## tetragonal Al₃Mo₂Cu (space group P4/mmm, No. 123), (001) in-plane biaxial strain of -1%
r2SCAN meta-GGA results
lattice constant a: 3.249 angstrom
c: 8.301 angstrom
crystallographic density D_x: 6.375 g/cm^3
mean nearest-neighbour (NN) spacing: 2.628 angstrom
minimum distance from Mo to its nearest neighbors: 2.531 angstrom
d_max from Mo to its first coordination shell: 2.885 angstrom

## CsZnP (space group P-6m2)
r2SCAN0+SOC results
computed smallest valence-to-conduction band gap at the same k-point: 2.383 eV

## tetragonal Ti₃MoRu₃Co (space group P4mm, No. 99)
DFT (PBEsol) results
atomic volume: 14 Å^3/atom

## 21R-SiC, uniaxial strain ε = -2% along [11̄00]
Tersoff (force field) results
atomic volume: 10 Å^3/atom
experimental value: unstrained SiC (P3m1): volume 10.34 Å³/atom (diffraction)

## RuIrO4 (space group Pmn21), +1.2% biaxial strain in the (001) plane
DFT (PBEsol) results
energy relative to the unstrained structure: 2.934 meV per atom
half-trace of the in-plane stress tensor (compression negative): 3.857 GPa

## NaZr2Cl6 (space group P-31m), on the lattice of NaTi2Cl6
r2SCAN meta-GGA results
near-Fermi-level density of states (DOS, window half-width ≈ 0.2 eV): 1.019 states/eV per atom

## cubic NiSeO (space group P2₁3, No. 198)
BEEF-vdW results
formation energy per atom: -0.4 eV/atom

## cubic Fr₂KGaCl₆ (space group Fm3̄m, No. 225)
DFT (PBEsol) results
atomic volume: 30 Å^3/atom

## hexagonal InSnCrH₆ (space group P6̄m2, No. 187)
DFT-LDA results
remark: doubtful: it includes the strain energy of another functional's geometry
formation energy per atom: 0.2 eV/atom

## IrNi4CuAl4 (space group Cm)
PET-OMat-S (machine-learned potential) results
remark: without LO-TO splitting
ω_max(Γ): 386 cm⁻¹

## hexagonal LiBeP (space group P6₃/mmc, No. 194)
optPBE-vdW results
average electron effective mass: 0.31 m_e

## CaScSb2 (space group I4/mmm)
HSE06 hybrid DFT results
atomic volume: 28 Å^3/atom

## Cs2Ag2HfSe4 (space group C222)
DD-PBE0 results
computed smallest valence-to-conduction band gap at the same k-point: 3.548 eV

## monoclinic Ba₃Cu₆SiGe₂ (space group C2/m, No. 12)
SevenNet-0 (machine-learned potential) results
atomic volume: 22 Å^3/atom

## trigonal V₂Sn₂S₇Se (space group P3m1, No. 156), 1 GPa
v2-sregTM results
magnetic moment: 0.2 μ_B/atom

## cubic Cu₃Ge (space group Pm3̄m, No. 221)
DFT-LDA results
near-Fermi-level density of states (DOS, window half-width ≈ 0.2 eV): 0.310 states/eV per atom
Fermi-surface average of v_F: 9.911 10⁵ m/s